Task: estimate the DFT (LDA) result for a freestanding sheet of OPb (remark: doubtful).
Answer: hole effective mass (harmonic mean over directions) 0.626 mₑ

Q: What does DFT-PBEsol give for CaFNSr [R3m, rhombohedral] (under biaxial strain of -0.5% in the (0001) plane)?
A: The lattice parameter a is 3.601 Å, the c-axis length is 17.84 Å, the crystallographic density Dx is 3.995 g/cc, the ⟨dNN⟩ is 2.489 Å, the minimum first-shell distance around F is 2.628 Å and the longest F–neighbour distance in the first coordination sphere is 2.696 Å.

Task: estimate the DFT (LDA) result for Ge6SiSn [Cm, monoclinic].
Answer: mean atomic volume 23.6 A^3/atom

Task: estimate the HSEsol result for HfS4Ti [P-3m1, trigonal].
Answer: computed band-gap energy 0.83 eV

Task: estimate the DFT-r2SCAN result for AuAlO2 [R-3m].
Answer: mean atomic volume 11.1 A^3/atom

Q: What does MACE-MPA-0 (machine-learned potential) give for AuGaSe2 [R3m, rhombohedral]?
A: The mean atomic volume is 27.4 A^3/atom.

Task: estimate the DFT-r2SCAN result for RuB4 [Pnnm] (at 4 GPa).
Answer: mean density of states in a window of roughly ±0.2 eV centred on EF 0.222 states/eV per atom

Q: What does DFT-HSE06 give for As3In4P [P-43m, cubic]?
A: The computed minimum direct band gap is 0.387 eV.

Task: estimate the DFT-PBEsol result for Hf2O8TiZr [P-42m, tetragonal].
Answer: lattice parameter a 5.037 Å, c-axis length 5.043 Å, crystallographic density Dx 8.098 g/cc, ⟨dNN⟩ 1.991 Å, minimum first-shell distance around Zr 2.093 Å and longest Zr–neighbour distance in the first coordination sphere 2.317 Å

Q: What does SevenNet-0 (machine-learned potential) give for O2Si [P6222, hexagonal] (-3.6% uniaxial deformation along [1-100])?
A: The mean atomic volume is 13.8 A^3/atom.
In experiments on unstrained O2Si (P6222), the volume is 13.23 Å³/atom (diffraction).

Task: estimate the DFT-PBE result for C2N2NbTa3 [P3m1, trigonal] (ε = +2% along [0001], all other strain components zero).
Answer: mean density of states in a window of roughly ±0.2 eV centred on EF 0.600 states/eV per atom, E_strain 6.638 meV atom⁻¹ and stress along the uniaxial loading direction (positive for tension) 7.797 GPa

Task: estimate the DFT-PBE result for spinel MnO2.
Answer: heat of formation -1.64 eV/atom
Experiment gives MnO2 (pyrolusite, β, P42/mnm) a formation enthalpy of -520.03 kJ/mol.

Q: What does DFT-PBE give for AlGa3N4 [P3m1, trigonal] (under 10 GPa pressure)?
A: The computed minimum direct band gap is 2.372 eV.
As measured, AlGa3N4 (alloy, P63mc) has a band gap of 3.95 eV (film, 106 nm, 300 K, spectroscopic ellipsometry).

Q: What does DFT-PBEsol give for a freestanding sheet of HfSe2?
A: The ⟨dNN⟩ is 2.654 Å, the distance between the outermost atomic planes is 3.140 Å, the lattice parameter a is 3.707 Å and the average distance from the Hf site to its 6 nearest neighbors is 2.654 Å.

Q: What does DFT-r2SCAN give for Al2CuNi [P2/m, monoclinic] (under biaxial strain of +0.5% in the (001) plane)?
A: The computed band-gap energy is 0.00 eV.

Task: estimate the PBE0@PBE result for CdHgS2 [P3m1, trigonal].
Answer: computed band-gap energy 1.68 eV

Task: estimate the rev-vdW-DF2 result for AsCdClPb [P3m1, trigonal] (under 3 GPa pressure).
Answer: mean density of states in a window of roughly ±0.2 eV centred on EF 0.201 states/eV per atom

Q: What does LAK give for alpha-RbAlF4 [P4/mbm]?
A: The computed minimum direct band gap is 7.774 eV.

Task: estimate the DFT-PBEsol result for CdHgZn2S4 [P3m1] (+3% biaxial strain in the (0001) plane, other dimensions held).
Answer: effective mass of electrons 0.09 mₑ

Task: estimate the PW91 result for rock-salt CHf [Fm-3m, cubic].
Answer: bulk modulus 243 GPa
Measurements on it find a bulk modulus of 242 GPa (B1 NaCl, 298 K).

Task: estimate the DFT (LDA) result for Ti [Im-3m].
Answer: mean density of states in a window of roughly ±0.2 eV centred on EF 2.139 states/eV per atom and average vF 3.142 10⁵ m/s

Task: estimate the MACE-MPA-0 (machine-learned potential) result for Cd2F8KSc [Cm, monoclinic] (+0.75% uniaxial deformation along [010]).
Answer: E_strain 0.245 meV atom⁻¹ and stress along the uniaxial loading direction (positive for tension) 0.554 GPa

Q: What does SevenNet-0 (machine-learned potential) give for Fe2PdPt3Ni2 [Cmmm] (remark: without LO-TO splitting)?
A: The maximum zone-center phonon frequency (no LO-TO splitting) is 202 cm-1.

Task: estimate the r2SCAN0 result for AsIn4P3 [Amm2, orthorhombic].
Answer: computed band-gap energy 1.81 eV